Calculated properties

compound & symmetry & case & experimental value & functional & volume [Å³/atom] \\
\hline
SrZn2Ge2 & I4/mmm & at 1.5 GPa & - & DFT (PBEsol) & 19 \\
MoGeSi & Pmc21 & - & - & PET-OMAD-S (machine-learned potential) & 15 \\
InBAsSb & R3m & at 1 GPa & - & RPBE & 23 \\
PdAl2 & Fm-3m & - & - & PET-MAD-S 1.6 (machine-learned potential) & 17 \\
2H-germanium & - & - & Ge (Fd-3m): volume 22.63 Å³/atom (298 K, diffraction) & DFT (r2SCAN) & 23 \\
ordered Zr0.5Hf0.5N & P4/mmm & - & - & MACE-MPA-0 (machine-learned potential) & 12 \\
Ba2ZrTiO6 & P4/mmm & -3% biaxial strain in the (001) plane & - & rigid-ion Morse (force field) & 13 \\
WMn & Cmmm & - & - & DFT (PBE) & 14 \\
TaVN2 & P-6m2 & - & - & vdW-DF-cx & 10 \\
InAu2Sb3 & P3m1 & - & - & PET-OMat-S (machine-learned potential) & 31 \\
SnSeN2S & I-4m2 & -1% uniaxial strain along [110] & - & DFT (PBEsol) & 15 \\
In3NPAs & P3m1 & - & - & RPBE & 25 \\